When Mn<sub>6</sub>FeCu in Pm-3 is calculated with DFT-PBE (remark: doubtful), the density of states within about 0.4 eV of the Fermi energy is 1.476 states/eV per atom. We ran PBE0 on S substituting for P (8-fold site) in Sr3P4 in Cc (1 in 16) (remark: doubtful: a missing or small moment may come from starting with too little spin, or none) and found that its calculated largest spacing between adjacent energy levels near the Fermi level is 0.638 eV, its calculated HOMO-LUMO energy gap ΔE<sub>HL</sub> is 0.000 eV, its total magnetic moment per cell is 0.000 μB and its largest on-site spin moment is 0.000 μB. When the ordered PbS<sub>0.5</sub>Se<sub>0.5</sub> (100) surface in Pmn2<sub>1</sub> (t<sub>film</sub> = 4.3 Å) is calculated with DFT-PBEsol, the surface energy per unit area is 0.25 J/m2. We ran DFT-PBE on the (11-20) surface of Ga2Al3As3Sb2 in R3m (8.3 Å film) (remark: doubtful: it includes the strain energy of another functional's geometry) and found that its surface energy per unit area is 0.49 J/m2. When a Ga dopant on a Ti site (Ga<sub>Ti</sub>) in cubic strontium titanium trioxide (1 in every 8 substituted) is calculated with DFT-PBE, the ΔE<sub>sub</sub> is 5.68 eV. We ran PBE0@PBE on the (001) surface of scheelite-type NaO4I in I41/a (5.9 Å film) and found that its EA is 4.53 eV. We ran DFT (LDA) on a (11-20)-oriented surface of calcium subnitride (Ca<sub>2</sub>N) in R-3m (t<sub>film</sub> = 8.9 Å) and found that its density of states within about 0.2 eV of the Fermi energy is 0.352 states/eV per atom. We ran DFT-PBE on C54-titanium disilicide (with -3% equibiaxial strain applied parallel to (010)) and found that its density of states within about 0.4 eV of the Fermi energy is 0.342 states/eV per atom. When the Ga<sub>2</sub>NP (11-20) surface in P3m1 (t<sub>film</sub> = 5.3 Å) is calculated with optB88-vdW (remark: doubtful: it includes the strain energy of another functional's geometry), the surface energy per unit area is 0.75 J/m2. When a (111)-oriented surface of wolfram (W) in Im-3m (t<sub>film</sub> = 4.6 Å) is calculated with EAM (force field), the surface energy per unit area is 3.35 J/m2. In the lab, W (Im-3m) shows a mean surface energy of 2.9 J/m². We ran PBE0@PBE on the β-TaNO (001) surface (t<sub>film</sub> = 7.7 Å) and found that its calculated direct band gap is 3.849 eV. Experiment gives bulk TaNO (P21/c) a smallest direct gap of 2.67 eV (powder, optical). When a neutral vacancy on the Mg sublattice (V<sub>Mg</sub>) in MgNiH<sub>2</sub> in P4/mmm (biaxial ε<sub>∥</sub> = +1%, (001) plane in the ordered lattice's basis, cell size 32 atoms) is calculated with DFT-PBEsol, the mean outward displacement of first-shell atoms from the defect site is -0.092 Å and the maximum host-atom displacement Δr<sub>max</sub> is 0.148 Å. We ran DFT-PBEsol on Na<sub>4</sub>Ta<sub>2</sub>NbBiO<sub>12</sub> in I4/mmm and found that its effective mass of electrons is 0.40 m_0. We ran DFT-PBEsol on NaPd<sub>3</sub> in I4/mmm and found that its average volume per atom is 15.3 A^3/atom. When TaNbC in P3m1 is calculated with PET-OMat-S (machine-learned potential), the B<sub>0</sub> is 220 GPa. When the orthorhombic nickel monosilicide (001) surface in Pnma (t<sub>film</sub> = 8.3 Å) is calculated with DFT (r2SCAN), the density of states within about 0.2 eV of the Fermi energy is 0.443 states/eV per atom. When the Hf<sub>3</sub>Ge<sub>2</sub> (100) surface in P4/mbm (t<sub>film</sub> = 7.1 Å) is calculated with DFT (r2SCAN) (remark: doubtful: it includes the strain energy of another functional's geometry), the surface energy per unit area is 2.31 J/m2. We ran DFT-PBEsol on a N dopant on an O site (N<sub>O</sub>) (next to 3 Cd and 1 Sn) in cadmium metastannate (CdSnO<sub>3</sub>) in C2/m (N doping level: 16.7%) and found that its total magnetic moment per cell is 1 μB. When the In<sub>2</sub>CO (11-20) surface in P-6m2 (t<sub>film</sub> = 7.7 Å) is calculated with DFT (LDA), the ionization potential (IP) is 4.88 eV. We ran MACE-MPA-0+D3(BJ) (machine-learned potential) on a neutral Cs vacancy (site 2 of 2) in Cs2Rb2Cl3Br in Pmm2 (under +0.8% of biaxial strain in the (100) plane ({110} on the underlying tetragonal axes), 32-atom cell, from the pure elements) and found that its ΔE<sub>f</sub> is 3.45 eV. We ran DFT (LDA) on a Te dopant on a Se site (Te<sub>Se</sub>) (site 1 of 2) in ordered In<sub>0.75</sub>Ga<sub>0.25</sub>Se<sub>0.5</sub>S<sub>0.5</sub> in P3m1 (1 in every 8 substituted) (remark: doubtful: it includes the strain energy of another functional's geometry) and found that its ΔE<sub>sub</sub> is 0.66 eV. When a nanosheet of Al<sub>2</sub>PbGeI<sub>2</sub> in P3m1 (1 monolayer) is calculated with DFT (LDA), the energy of cleavage is 0.20 J/m2. We ran DFT-PBEsol on a nanosheet of PbBrI in P3m1 (1 monolayer) (remark: doubtful) and found that its EA is 3.64 eV. We ran SCAN on the ordered Sc<sub>0.5</sub>In<sub>0.5</sub>N (10-10) surface in R-3m (t<sub>film</sub> = 4.7 Å) (remark: doubtful: it includes the strain energy of another functional's geometry) and found that its surface energy per unit area is 2.72 J/m2.